Crystal; Space group; Case; Method; Remark; Computed band gap E_g [eV]; measured
tetragonal Ca2CrO4; I4/mmm, tetragonal; +3% biaxial (001) strain at constant perpendicular cell length; DFT-PBE; -; 0.0; -
ScGe2SbS5; -; freestanding sheet, uniaxial ε = +1% along the shortest lattice translation; DFT-r2SCAN; -; 1.0; -
Ge2N2O; Cmc21; -; HSE03; -; 3.7; -
orthorhombic InAlPAs; Pmm2, orthorhombic; -0.5% axial strain in the [001] direction; GLLB-SC; -; 2.1; -
trigonal Pd5CuSn6; P-3m1, trigonal; lattice parameters set to Au5CuSn6 values; DFT-r2SCAN; -; 0.0; -
Zr2S3Se; P3m1; -; GW (G0W0@PBE); -; 1.1; -
monoclinic GaB2N3; C2/m, monoclinic; -; DFT-HSE06; -; 3.6; -
ScInN2; R-3m; -; DFT-PBEsol; -; 1.8; -
Na2VMoO4; C2/m; +1.5% biaxial strain in the (010) plane; DFT-PBEsol; doubtful; 0.0; -
HfZrSi2O8; C222; +1% uniaxial strain along [100]; DFT-r2SCAN; -; 4.1; -
hexagonal Zr3Si3N8; P-6, hexagonal; -; vdW-DF-cx; -; 2.0; -
rhombohedral HfSiC2; R3m, rhombohedral; under 9 GPa; GW (G0W0@PBE); -; 1.6; -
rock-salt AgBr; Fm-3m; +1% biaxial strain in the (111) plane, other dimensions held; GW (G0W0@LDA); -; 1.9; unstrained AgBr (Fm-3m): band gap = 2.5 eV (powder, UV-vis diffuse reflectance)
BaPbZr2O6; Amm2; +4.5% biaxial strain in the (001) plane; PBE0@PBE; -; 5.4; -
tetragonal GeSiS4; I-4, tetragonal; +1.5% axial strain in the [001] direction; GW (G0W0@PBE); -; 3.8; -
orthorhombic Ta2AsP; Imm2, orthorhombic; -; DFT-PBEsol; -; 0.0; -
trigonal GeBi3SbTe7; P3m1, trigonal; -; DFT (LDA); -; 0.3; -
SbSCl; Pnma; -; HSE06@PBE; -; 2.2; -
CsNiCl3-type CsCdBr3; -; uniaxial [11-20] strain of +2%, laterally clamped; HSE06@PBE; -; 4.0; unstrained CsCdBr3 (P63/mmc): optical gap = 4.1 eV (experimental value quoted from earlier work)
tetragonal ScNbO4; P-4m2, tetragonal; lattice parameters set to AlNbO4 values; rev-vdW-DF2; -; 1.8; unstrained ScNbO4 (monoclinic wolframite-type, P2/c): band gap = 4.8 eV (powder, UV-vis diffuse reflectance)
trigonal HfSSe; P3m1, trigonal; under 2 GPa; GW (G0W0@PBE); -; 1.1; -
delafossite CuInO2; -; -; GW (G0W0@PBE); -; 1.5; -
hexagonal LiBaBi; P-62m, hexagonal; -; PBE+D3(BJ); -; 0.5; -
orthorhombic CdZnO2; Cmmm, orthorhombic; lattice parameters set to MgZnO2 values; TPSS; doubtful: the gap is so narrow that the bands may be crossed or inverted; 0.0; -
MgCdZn2O4; P3m1; +0.75% uniaxial strain along [11-20]; DFT-PBEsol; -; 0.4; -
CdPbSSe; Cm; -; DFT (LDA); -; 1.1; -
orthorhombic SrSnO3; Pnma, orthorhombic; +2% axial strain in the [010] direction; DFT-r2SCAN; -; 2.2; unstrained SrSnO3 (orthorhombic perovskite, Pnma): band gap = 4.27 eV (indirect)
A-type Y2O3; P-3m1; -; DFT-HSE06; -; 5.7; Y2O3 (Ia-3): band gap = 5.6 eV (approximate)
rhombohedral TiSi6C7; R3m, rhombohedral; (0001) biaxial strain, ε = -1.5%; DFT-r2SCAN; -; 0.9; -
orthorhombic Fe3CoPd4Ni4; Pmm2, orthorhombic; (001) biaxial strain, ε = -1.6%; DFT-PBEsol; -; 0.0; -
tetragonal SnAl2HfO6; P4/mmm, tetragonal; -; HSE06@PBE; -; 2.8; -
LiLaBr4; R-3m; -; DFT-HSE06; -; 3.2; -